Simulation summary

Formula, Symmetry, Case, Theory, Remark, Result, lab value
BiRbK2Cl6, Fm-3m, at 3 GPa, LDA, -, hole mass (harmonic mean over directions) 0.685 m_e, -
HgCo2Y2, P4/mbm, -, PBE, -, volume 19.9 Å³ per atom, -
Zn5Rh2Mn6, I-42m, -, PBE, -, magnetic moment 0.00 μB per atom, -
ScI3O9, P6_3, -, LDA, -, volume 14.2 Å³ per atom, ScI3O9 (R-3): volume = 14.67 Å³/atom (diffraction)
Ru3ThSi2, P6/mmm, ε_biax = +1% in the (11-20) plane, PBEsol, -, "density of states within about 0.2 eV of the Fermi level 0.678 states/eV per atom; energy relative to the unstrained cell 3.919 meV/atom; mean in-plane stress, positive in tension 3.637 GPa", -
NaMn4Co3O12, Im-3, -, PBE+U, -, largest spin moment on one atom 3.580 μB, -
AlCo4Ta, P-3m1, moments aligned ferromagnetically, PBE, -, density of states within about 0.4 eV of the Fermi level 1.249 states/eV per atom; spin polarisation near the Fermi level -17.27 %; largest spin moment on one atom 1.001 μB, -
ScNaZr2O6, I-42m, -, SevenNet-l3i5 (machine-learned potential), -, volume 13.0 Å³ per atom, -
Zn2Pt, Fm-3m, -, PBE, -, volume 17.8 Å³ per atom, -
InVO3, Pnma, -, PBE, doubtful: it includes the strain energy of another functional's geometry, formation energy -1.96 eV per atom, -
hexagonal gallium nitride, -, ε_biax = +2.4% in the (11-20) plane, PBEsol, -, lowest optical phonon at the zone centre (negative if imaginary) 135.5 cm⁻¹; mean electronic relative permittivity 6.124; long-wavelength refractive index (mean over directions) 2.475, "unstrained GaN (P63mc): electronic permittivity = 5.3; unstrained GaN (wurtzite, P63mc): refractive index = 2.3 (at 1550 nm)"
hafnium carbide, P6_3/mmc, using the HfN cell parameters, LDA, -, density of states within about 0.2 eV of the Fermi level 0.233 states/eV per atom, -
PdSr, Cmcm, -, r2SCAN, -, formation energy -0.61 eV per atom, -
Sn3TiS4Se4, C2/m, ε_biax = +3% in the (010) plane, WC, -, density of states within about 0.4 eV of the Fermi level 0.330 states/eV per atom, -
Fe5Ti3, Im-3m, ε_biax = -3% in the (001) plane, BLYP, -, density of states within about 0.2 eV of the Fermi level 0.667 states/eV per atom; spin polarisation near the Fermi level 40.15 %; largest spin moment on one atom 2.295 μB, -
SnHfGe3SiN8, Pm, -, PBE, -, lattice constant a 8.164 Å; lattice constant b 3.194 Å; lattice constant c 8.257 Å; density 5.677 g/cm³; mean distance to the nearest neighbour 1.850 Å; β of the conventional cell 117.1 °, -
CsCl-type thallium bromide, Pm-3m, -, WC, -, electron effective mass 0.17 electron masses, "electron mass = 0.525 m_e (CsCl structure, polaron mass, R point)"
Ga6N5As, Cm, -, PET-OMat-S (machine-learned potential), without LO-TO splitting, highest zone-center phonon 623 cm⁻¹, -
Mn3VTaO9, P21, -, PBE+U, -, volume 11.4 Å³ per atom, -
ruthenium diselenide, Pnnm, -, PBE, without LO-TO splitting, highest zone-center phonon 273 cm⁻¹, -
ZnHgS2, P3m1, uniaxially strained by -1.6% along [0001], HSE06@PBE, -, calculated band gap 1.37 eV, -
Bi2Ni2Pr, P4/nmm, -, PBE, -, lattice constant a 4.658 Å; lattice constant c 10.22 Å, -
Sc2InGaS6, Cm, -1% biaxial strain in the (001) plane, PET-OMat-S (machine-learned potential), -, volume 22.2 Å³ per atom, -
BiLiCl4, -, "atomically thin sheet, biaxial strain ε∥ = +1.5%", GLLB-SC, -, calculated band gap 4.98 eV, -